When Li8HfO6 (space group R-3) (+3% biaxial strain in the (0001) plane, other dimensions held) is calculated with HSEsol, the calculated smallest valence-to-conduction band gap at the same k-point is 6.830 eV.
When B₂NP (space group P-3m1, No. 164) is calculated with rVV10, the unit-cell edge length a is 2.637 Å, the lattice constant c is 14.57 Å, the ρ is 2.520 g/cm³, the average nearest-neighbor distance is 1.665 Å, the shortest N–X distance (X in the first shell) is 1.523 Å and the d_max from N to its first coordination shell is 1.523 Å.
We ran mBJ on disilicon dinitride oxide (space group Cmc2₁, No. 36) and found that its average electron effective mass is 0.48 mₑ.
We ran r2SCAN on TaInSr₂O₆ (space group I4/m, No. 87) and found that its mean atomic volume is 13.5 A^3/atom. Experimentally, TaInSr2O6 (I4/m) has a volume of 13.68 Å³/atom (diffraction).